| formula | space group | system | functional | remark | theoretical electronic band gap [eV] | experimental value |
|---|---|---|---|---|---|---|
| tetragonal CdZn₃Te₄ | No. 115 | - | HSE06 | - | 2.10 | - |
| monoclinic Sr₃MoSe₆ | No. 12 | - | r2SCAN | doubtful: a missing or small moment may come from starting with too little spin, or none | 0.00 | - |
| trigonal In₄Al₂P₅As | No. 156 | - | rMGGAC | - | 1.62 | - |
| orthorhombic Se | No. 20 | +1% uniaxial strain along [100], other dimensions held | evGW0@r2SCAN | - | 1.80 | unstrained Se (grey selenium): band gap 1.8 eV (300 K) |
| rhombohedral KAgC₂N₂ | No. 166 | - | r2SCAN | - | 3.62 | - |
| CsCl-type FeAl | - | - | HISS | - | 0.00 | band gap 0 eV (metallic, no gap) |
| Fe3Si | Fm-3m | +2.4% uniaxial strain along [001] | PBEsol | - | 0.00 | unstrained Fe3Si (Fm-3m): band gap 0 eV (metallic, no gap) |
| monoclinic Nb₂Ni₇ | No. 12 | - | OFR2 | - | 0.00 | - |